We ran DFT-PBEsol on Ta6GaSi in P-6m2, #187 and found that its optical reflectance for 589 nm light is 53.63 %, its n at 589 nm is 3.438, its n at 193 nm is 1.862 and its extinction coefficient at 193 nm is 2.446.
When Pb3MgSe4 in I4/mmm, #139 is calculated with LAK, the harmonic average of the effective mass of holes over crystal directions is 0.184 m_e.
We ran DFT (LDA) on Si9C7 in P3m1, #156 (under an applied pressure of 4 GPa) and found that its density of states within about 0.4 eV of the Fermi energy is 0.213 states/eV per atom.
We ran LAK on Pb3WO6 in Fm-3m, #225 (under an applied pressure of 1.5 GPa) and found that its calculated band gap E_g is 0.59 eV.
When Cd3S2Te in P-3m1, #164 is calculated with CHGNet 0.3.0 (machine-learned potential), the volume per atom is 23.7 Å^3/atom.
When huanzalaite (MgWO4) (+1% (001) biaxial strain) is calculated with SevenNet-0 (machine-learned potential), the volume per atom is 11.6 Å^3/atom. As measured, unstrained MgWO4 (P2/c) has a volume of 10.98 Å³/atom (diffraction).
We ran DFT-PBEsol on RuPd5 in C2/m (-0.8% uniaxial strain along [100]) and found that its volume per atom is 14.2 Å^3/atom.
When C2H2N2S2 in Pbca, #61 (under an applied pressure of 4.5 GPa) is calculated with r2SCAN+D3(BJ) (remark: doubtful: the cells may differ in a second way, such as a distortion that only some of them made, so their differences needn't come from the stated change; without LO-TO splitting), the highest Γ-point phonon frequency is 3224 1/cm.
When LiSb3O4Br2 in Amm2, #38 (-2% (100) biaxial strain) is calculated with DFT-HSE06, the calculated direct band gap is 3.561 eV, the harmonic average of the effective mass of holes over crystal directions is 0.737 m_e, the strain energy E_s is 5.806 meV/atom and the mean biaxial stress (tension positive) is -2.805 GPa.
We ran mBEEF on HgZn3Se3Te in R3m, #160 and found that its harmonic average of the effective mass of holes over crystal directions is 0.206 m_e.
When NiO in R-3m, #166 (uniaxially strained by -0.75% along [1-100]) is calculated with RS-DDH (remark: doubtful: the step to a band edge, which was taken from another method's bands, may not hold here), the calculated band gap E_g is 2.78 eV. Experimentally, unstrained NiO (R-3m) has a band gap of 4.0 eV (powder, O K-edge x-ray emission and absorption).
We ran OFR2 on Ag2ReF6 in P-3m1, #164 (remark: doubtful: it includes the strain energy of another functional's geometry) and found that its E_f is -1.51 eV/atom.